DFT results

When In<sub>2</sub>SeS [P-3m1] (+1% biaxial strain in the (0001) plane) is calculated with HSE06@PBE, the calculated minimum direct energy gap is 1.079 eV. When PtSe [P42/m] is calculated with DFT-PBEsol, the lattice parameter a is 6.709 angstrom, the length of lattice vector c is 6.916 angstrom, the calculated density is 11.70 g/cm³, the mean nearest-neighbour distance is 2.429 angstrom and the smallest separation between any platinum atom and another atom is 2.424 angstrom. We ran DFT (LDA) on zinc-blende GaSb [F-43m] (-2% biaxial strain in the (001) plane) and found that its mean atomic volume is 27.5 Å3/atom. When Ti<sub>3</sub>Si<sub>3</sub>N<sub>8</sub> [Pm] is calculated with HSEsol, the calculated bandgap is 2.76 eV. Experiment gives CuGaSe2 (I-42d) at ambient pressure a volume of 21.76 Å³/atom (293 K, diffraction). When chalcopyrite copper gallium diselenide [I-42d] (at 4 GPa) is calculated with DFT-PBE, the mean atomic volume is 22.1 Å3/atom. Measurements on unstrained CaMgSi2O6 (C2/c) find a volume of 10.97 Å³/atom (diffraction). When clinopyroxene calcium magnesium metasilicate (+2% biaxial strain in the (001) plane) is calculated with PET-OMat-S (machine-learned potential), the mean atomic volume is 11.8 Å3/atom. When Pb3STe2 [I4/mmm] (-1.6% biaxial strain in the (001) plane) is calculated with DFT (r2SCAN), the calculated bandgap is 0.41 eV. We ran DFT-PBEsol on hcp technetium [P6<sub>3</sub>/mmc] (+1.2% uniaxial strain along [1-100]) and found that its density of electronic states g(E) within roughly 0.2 eV on either side of the Fermi level is 0.989 states/eV per atom, its average electron speed at the Fermi level is 5.062 10⁵ m/s, its strain energy per atom is 2.066 meV atom⁻¹ and its σ<sub>uniaxial</sub> (tensile > 0) is 4.350 GPa. When HfTiC<sub>2</sub> [R3m] is calculated with rev-vdW-DF2, the electron band mass is 0.53 m0. When Co<sub>2</sub>SSb<sub>2</sub>O [Pm] is calculated with DFT-PBE, the shortest S nearest-neighbour distance is 2.211 angstrom and the longest S–X distance (X = first-shell neighbor) is 2.484 angstrom. We ran DFT-PBEsol on a 2D sheet of CrAlP<sub>2</sub>S<sub>6</sub> and found that its electron work function is 4.23 eV. Experiment gives RbF (Fm-3m) a volume of 22.43 Å³/atom (diffraction). We ran DFT-PBE on rock-salt rubidium fluoride [Fm-3m] and found that its mean atomic volume is 23.4 Å3/atom. We ran DFT (r2SCAN) on Ti<sub>3</sub>SrBa<sub>2</sub>O<sub>9</sub> [Cmmm] (at 10 GPa) and found that its mean atomic volume is 11.9 Å3/atom. When ZrMg<sub>14</sub>Li [Amm2] is calculated with DFT-PBEsol, the formation enthalpy is 0.03 eV/atom. When Sn<sub>2</sub>PdAu [P-31m] is calculated with MACE-MPA-0 (machine-learned potential), the formation enthalpy is -0.35 eV/atom. When BiSbS<sub>3</sub> [R3m] is calculated with DFT-PBEsol, the formation enthalpy is 0.17 eV/atom.